DFT results

When Ge7Si in #35 (+2% equibiaxial strain in (001), other strain components zero) is calculated with GFN1-xTB (tight binding), the energy relative to the unstrained structure is 8.640 meV/atom and the average of the two in-plane principal stresses (tension taken as positive) is 2.803 GPa.

When InI in Cmcm is calculated with DFT-PBEsol, the Hill-averaged shear modulus GH is 11.18 GPa and the Young's modulus (Voigt–Reuss–Hill average) is 28.49 GPa.

We ran DFT (LDA) on HgZn3S2Se2 in #25 and found that its direction-averaged hole mass mh (harmonic mean) is 0.172 mₑ.

We ran DFT-PBE on beryllium zinc oxide (Be3ZnO4) in #38 (+2.25% uniaxial deformation along [010]) and found that its theoretical minimum direct band gap is 3.477 eV.

We ran DFT-PBE on Sc4HgPb in P-6m2 and found that its V/N is 23 Å^3/atom.

We ran PW91 on intermetallic Sr2In2AlPb in #156 (+3.6% uniaxial deformation along [1-100]) and found that its theoretical bandgap is 0.0 eV.

When AlBAsSb in #160 (biaxially strained by -0.75% in the (0001) plane) is calculated with DFT (r2SCAN), the D(E) averaged from about 0.2 eV below to about 0.2 eV above EF is 0.155 states/eV per atom, the Fermi velocity averaged over the Fermi surface is 4.029 10⁵ m/s, the energy relative to the unstrained structure is 0.864 meV/atom and the average of the two in-plane principal stresses (tension taken as positive) is -0.818 GPa.

When MnFeAgGe in F-43m is calculated with DFT-PBEsol, the mass density is 8.860 g/cc, the mean distance to the closest neighbouring atom is 2.608 angstrom, the cell parameter a is 6.022 angstrom and the avg. NN distance at the Fe site (8 neighbors) is 2.608 angstrom.

We ran PET-OMat-S (machine-learned potential) on Ce3ZrO8 in C2/m (+0.75% biaxial strain in the (100) plane) and found that its V/N is 13 Å^3/atom.

We ran DFT (r2SCAN) on NbSe2F in #38 (remark: doubtful: it includes the strain energy of another functional's geometry) and found that its formation energy per atom is -1.2 eV atom⁻¹.

When Ta3WMo2 in Amm2 (-0.75% uniaxial strain along [010]) is calculated with DFT-PBE, the D(E) averaged from about 0.2 eV below to about 0.2 eV above EF is 0.692 states/eV per atom.

We ran PET-OMat-S+D3(BJ) (machine-learned potential) on GeSnS3Se in #156 and found that its incompressibility is 41 GPa.

We ran PBE+D3(BJ) on W4Se5Te3 in Cm and found that its V/N is 21 Å^3/atom.

We ran PBE+D3(BJ) on VOF3 in #30 and found that its theoretical bandgap is 2.2 eV.

When Cs2TiCl6 in Fm-3m is calculated with DFT-PBEsol, the CBM effective mass is 2.54 mₑ.

When nickel germanide (Ni2Ge) in #62 (biaxially strained by -0.75% in the (001) plane) is calculated with WC, the D(E) averaged from about 0.4 eV below to about 0.4 eV above EF is 0.495 states/eV per atom.

We ran Stillinger-Weber (force field) on cadmium mercury zinc sulfide (CdHgZn2S4) in #156 (biaxially strained by +2% in the (10-10) plane) (remark: without LO-TO splitting) and found that its ω_max(Γ) is 435 1/cm.

We ran DFT-PBE on Cd2Zn2S3Se in P3m1 (on the lattice of Mg2Zn2S3Se) and found that its mean distance to the closest neighbouring atom is 2.397 angstrom and its avg. NN distance at the Cd site (4 neighbors) is 2.518 angstrom.

We ran DFT (r2SCAN) on hafnium tungsten sulfide (HfWS4) in #115 and found that its V/N is 19 Å^3/atom.

When MoPt2-type VPt2 is calculated with DFT-PBE (remark: without LO-TO splitting), the ω_max(Γ) is 215 1/cm.

When Sn3GeO8 in #71 (sheared by +0.75% between the [010] and [100] axes) is calculated with HSE06@PBE, the theoretical minimum direct band gap is 2.428 eV.

We ran PET-MAD-S 1.6 (machine-learned potential) on In6GaN2As5 in #160 and found that its elastic stiffness constant C44 is 25.42 GPa, its νH is 0.313, its Vickers hardness HV from an empirical formula is 4.451 GPa, its longitudinal wave speed cL in a polycrystal is 4.307 km/s, its polycrystalline transverse sound velocity is 2.247 km/s and its Debye characteristic temperature from elastic data is 261.0 K.

When LaBiScAlO6 in #84 is calculated with DFT-PBE (remark: doubtful: it includes the strain energy of another functional's geometry), the formation energy per atom is -2.8 eV atom⁻¹.

We ran DFT-PBEsol on intermetallic NiCu5 in #12 (biaxially strained by -2.25% in the (001) plane) and found that its V/N is 11 Å^3/atom.

When barium lead hafnium oxide (BaPbHf2O6) in #123 is calculated with DFT-PBEsol, the formation energy per atom is -3.0 eV atom⁻¹.

When ThCu2H2 in P6/mmm is calculated with SevenNet-0 (machine-learned potential), the elastic stiffness constant C44 is 29.66 GPa, the νH is 0.380, the longitudinal wave speed cL in a polycrystal is 4.183 km/s, the polycrystalline transverse sound velocity is 1.839 km/s and the Debye characteristic temperature from elastic data is 267.2 K.

We ran DFT-PBE on barium iron fluoride (BaFeF4) in #36 (AFM stacking of FM (001) layers) and found that its maximum site-projected spin moment is 3.529 μB and its energy relative to the ferromagnetically initialized state is -11.29 meV per Fe atom. When BaFeF4 (Cmc21) is measured, the ordered moment is 4.1 μB (for Fe, 4.2 K).

When Ge4SnSiN8 in #160 (biaxially strained by -1% in the (0001) plane) is calculated with revPBE, the CBM effective mass is 0.22 mₑ.

We ran DFT (LDA) on O'3-NaNiO2 in C2/m (-3.6% biaxial strain in the (001) plane) and found that its D(E) averaged from about 0.2 eV below to about 0.2 eV above EF is 0.320 states/eV per atom, its Fermi velocity averaged over the Fermi surface is 1.435 10⁵ m/s, its spin polarization near EF is 81.26 % and its maximum site-projected spin moment is 0.693 μB. In experiments on unstrained NaNiO2 (monoclinic Jahn-Teller distorted layered structure, C2/m), the ordered moment is 1 μB (powder, for Ni, neutron diffraction).

When Fe in #225 is calculated with MEAM (force field), the Hill-averaged shear modulus GH is 42.90 GPa, the Young's modulus (Voigt–Reuss–Hill average) is 118.8 GPa, the elastic stiffness constant C11 is 193.4 GPa, the elastic stiffness constant C12 is 162.0 GPa, the elastic stiffness constant C44 is 81.81 GPa and the νH is 0.385. In experiments on Fe (Im-3m), the Young's modulus is 197 GPa (refined iron). In experiments on Fe (α bcc, Im-3m), the shear modulus is 82 GPa. In experiments on Fe (α), the Poisson's ratio is 0.29 (298 K, isotropic solid).

We ran DFT (LDA) on rock-salt InN in Fm-3m and found that its longitudinal wave speed cL in a polycrystal is 6.157 km/s, its polycrystalline transverse sound velocity is 3.561 km/s and its Debye characteristic temperature from elastic data is 508.0 K. In experiments on InN (P63mc), the Debye temperature is 660 K (298 K).

We ran DFT-PBEsol on ScAlN2 in P4/mmm and found that its min. optical phonon freq. at Γ (imag. as negative) is 193.0 1/cm.